Simulation summary

KBaP in F-43m; BLYP; theoretical min. direct gap: 1.847 eV
In<sub>3</sub>CuAl<sub>3</sub>Ge<sub>2</sub> in P-62m; MS-PBEl; ΔE<sub>f</sub>: 0.04 eV/atom
CdBH5 in C2/c, -1.5% biaxial strain in the (001) plane, other dimensions held; HSE06; theoretical bandgap: 3.54 eV
CoAg in P3m1; optB88-vdW; near-Fermi-level density of states (DOS, window half-width ≈ 0.2 eV): 0.598 states/eV per atom; Fermi-surface average of v<sub>F</sub>: 4.613 10⁵ m/s; spin polarisation of the electronic states near the Fermi level: -49.90 %; highest spin magnetic moment among all atomic sites: 1.650 μ_B
cesium trifluorostannate in R3c; HSE06@PBE; theoretical bandgap: 4.69 eV
Cu<sub>2</sub>CdSiSe<sub>2</sub>Te<sub>2</sub> in Fmm2, -0.75% biaxial strain in the (100) plane; HSE06; length of lattice vector a: 8.434 Å; lattice constant b: 8.437 Å; cell length c: 11.33 Å; ρ: 5.607 g/cm3; avg. NN distance r<sub>NN</sub>: 2.448 Å; shortest Cu–neighbor distance in the first coordination shell: 2.454 Å
Sc8FeCu2 in C2/m; PBEsol; ΔE<sub>f</sub>: -0.15 eV/atom
orthorhombic SrCuO<sub>2</sub>, -1.2% uniaxial strain along [001]; r2SCAN; maximum distance from Cu to its first-shell neighbors: 1.945 Å; mean transverse strain ε<sub>trans</sub>: 0.300 %
PbSi<sub>2</sub>Ge<sub>3</sub> in C222; PET-MAD-S 1.6 (machine-learned potential); G<sub>Hill</sub>: 34.99 GPa; VRH Young's modulus: 88.71 GPa; highest zone-center phonon frequency of the computed cell: 380.2 cm^-1; total energy with respect to the C2221-ordered phase: 15.93 meV/atom; ν<sub>H</sub>: 0.268; isotropic aggregate V<sub>P</sub>: 4.499 km s⁻¹
Co₂Ru₂WNb in Imm2; r2SCAN; magnetization M: 0.67 μB per atom
cubic aluminium nitride in F-43m, at 6 GPa; MEAM (force field); volume per atom: 10.2 Å3/atom [experimental value: AlN (P63mc) at ambient pressure: volume 10.43 Å³/atom (diffraction)]
K<sub>4</sub>CuAgSbBi in Cm; HSE06; theoretical bandgap: 1.55 eV